[B3LYP] β-Li3N: calculated VBM–CBM gap = 3.02 eV; vs expt.: Li3N (hexagonal alpha-Li3N, P6/mmm): band gap 2.18 eV (single crystal, optical measurement)
[GGA-PBEsol] CdZn3Se4 (space group Cm): bulk modulus = 60 GPa
[GGA-PBEsol] trigonal PdAuInSb (space group P3m1): cell volume per atom = 21.0 Å³ per atom
[GGA-PBE] antifluorite Rb2S: G_H = 7.54 GPa, E_Hill = 19.50 GPa, C11 = 29.20 GPa, C12 = 8.94 GPa, C44 = 6.18 GPa
[AM05] rhombohedral NaInO2 (space group R-3m), biaxial ε_∥ = +1.2%, (0001) plane: ΔE vs. the undeformed cell = 2.673 meV/atom, half-trace of the in-plane stress tensor (compression negative) = 3.039 GPa
[DFT-LDA] cubic Li3Sb (space group Fm-3m): C44 = 53.35 GPa, Hill-averaged Poisson ratio = 0.182
[GGA-PBEsol] Pt3Al (space group I4/mcm): C33 = 333.7 GPa, C44 = 115.2 GPa, highest zone-center phonon frequency of the computed cell = 288.8 cm-1, Hill-averaged Poisson ratio = 0.342, polycrystalline P-wave velocity = 4.590 km/s, isotropic aggregate V_S = 2.248 km/s
[PET-OMat-S (machine-learned potential)] delafossite LaCuO2: cell volume per atom = 18.3 Å³ per atom; vs expt.: volume 18.10 Å³/atom (diffraction)
[GGA-PBEsol] tetragonal In (space group I4/mmm): intrinsic resistivity at 300 K = 7.7 uOhm cm; vs expt.: resistivity 8.37 μΩ cm (293 K, handbook value)
[GGA-PBEsol] NbSiAs (space group P4/nmm), +2% biaxial strain in the (001) plane, other dimensions held (remark: doubtful): intrinsic resistivity at 300 K = 48.8 uOhm cm; vs expt.: unstrained NbSiAs (P4/nmm): resistivity 410 μΩ cm (300 K)
[r²SCAN+D3(BJ)] rock-salt BaS (space group Fm-3m), +1% biaxial strain in the (001) plane (remark: doubtful): m_e* = 0.43 mₑ
[GGA-PBEsol] GaBAs2 (space group P-4m2), -2.4% uniaxial strain along [110]: cell volume per atom = 17.7 Å³ per atom
[GGA-PBEsol] trigonal GaBPSb (space group P3m1), biaxial ε_∥ = +1%, (0001) plane: ε_zz (z normal to the (0001) plane) = -0.217 %
[optB88-vdW] half-Heusler TiIrSb (space group F-43m): cell volume per atom = 19.8 Å³ per atom
[SevenNet-0 (machine-learned potential)] trigonal AuGaPAs (space group P3m1) (remark: doubtful: it relaxed to a cell whose proportions differ from the given one's by over 8%): bulk modulus = 74 GPa
[GGA-PBE] NiAs-type NiBi (space group P63/mmc): density of states within about 0.2 eV of the Fermi energy = 0.675 states/eV per atom, mean Fermi speed = 5.946 10⁵ m/s